Computed values

At the PET-OMAD-S (machine-learned potential) level, NiAs-type titanium(II) sulfide shows a shear modulus (VRH average) of 105.9 GPa, a polycrystalline Young's modulus (Hill) of 253.0 GPa, a C11 of 221.1 GPa, a C12 of 61.50 GPa, a C13 of 104.3 GPa and a C33 of 289.0 GPa. At the rSCAN level, B2 MgAg (Pm-3m) shows a volume of 18.1 Å^3/atom. Experiment gives it a volume of 18.16 Å³/atom (diffraction). At the PET-OMat-S (machine-learned potential) level, Mo3Ni (Pm-3m) shows a v_L (polycrystal) of 5.309 km/s, a polycrystalline shear wave velocity of 2.156 km/s and a Debye temperature from elastic wave velocities of 298.3 K. According to DFT-PBEsol, silicon carbide (P3m1) (5 GPa) (remark: without LO-TO splitting) has a highest phonon wavenumber at q = 0 (without LO–TO splitting) of 942 1/cm. When SiC (3-layer polytype, F-43m) at ambient pressure is measured, the highest zone-centre phonon is 795 cm⁻¹ (Raman).